Simulation summary

r2SCAN predicts that LiHg2Cd (Cmcm, #63) has a volume per atom of 20 Å³ per atom.

r2SCAN predicts that Ba5Hf3Sb2O15 (R3m, #160) has a volume per atom of 15 Å³ per atom.

LDA gives YBi2O4Cl (P4/mmm, #123) a volume per atom of 16 Å³ per atom. Experiment gives YBi2O4Cl (P4/mmm) a volume of 16.46 Å³/atom (diffraction).

r2SCAN gives Sr2YSbO6 (P2_1/c, #14) a volume per atom of 14 Å³ per atom.

r2SCANh predicts that PbTeO3 (R3m) has a volume per atom of 20 Å³ per atom. Experiment gives PbTeO3 (C2/c) a volume of 17.46 Å³/atom (295 K, diffraction).

r2SCAN predicts that NbW (Cmmm, #65) has a volume per atom of 17 Å³ per atom.

HSE06+D3 predicts that Na2Sn2S3 (C2/m, #12) has a volume per atom of 24 Å³ per atom.

r2SCAN+rVV10 gives NaCu2S2 (R-3m, #166) a volume per atom of 18 Å³ per atom.

r2SCAN+rVV10 predicts that Ba5Zr5Ge2S19 (C2/m, #12) has a volume per atom of 24 Å³ per atom.

r2SCAN predicts that Na2MgH4 (Fd-3m) has a volume per atom of 13 Å³ per atom.

r2SCAN gives PdF2-type magnesium difluoride a volume per atom of 10 Å³ per atom. Measurements on MgF2 (P42/mnm) find a volume of 10.87 Å³/atom (diffraction).

HSE06 predicts that calcium dioxide (CaO2) (Pnma, #62) has a volume per atom of 13 Å³ per atom.

r2SCAN predicts that Hf6CoIn2 (P-62m, #189) has a volume per atom of 21 Å³ per atom.

r2SCAN gives CuBeSi (F-43m, #216) a volume per atom of 12 Å³ per atom.

r2SCAN gives calcium metaniobate (CaNb2O6) (P-3, #147) a volume per atom of 13 Å³ per atom. In the lab, CaNb2O6 (Pbcn) shows a volume of 12.41 Å³/atom (diffraction).

r2SCAN predicts that CsKMg2F6 (Fm-3m) has a volume per atom of 14 Å³ per atom.

r2SCAN predicts that Zr2Hg (I4/mmm, #139) has a volume per atom of 22 Å³ per atom.

HSE06 gives PbSb2O6-type calcium metaantimonate a volume per atom of 13 Å³ per atom. In the lab, CaSb2O6 (P-31m) shows a volume of 13.27 Å³/atom (294 K, diffraction).

r2SCAN+rVV10 gives cadmium dibromide (CdBr2) (Pnnm, #58) a volume per atom of 29 Å³ per atom.

PBE predicts that ordered HfBr0.5Cl0.5 (R3m, #160) has a volume per atom of 26 Å³ per atom.

r2SCAN gives Na3(SeO3)F (R3m, #160) a volume per atom of 15 Å³ per atom.

r2SCAN+rVV10 predicts that Li4Mg2ON2 (P3m1, #156) has a volume per atom of 10 Å³ per atom.

r2SCAN+rVV10 predicts that InGeTe3 (R-3, #148) has a volume per atom of 32 Å³ per atom.

r2SCAN predicts that NaBaBr3 (Pnma, #62) has a volume per atom of 32 Å³ per atom.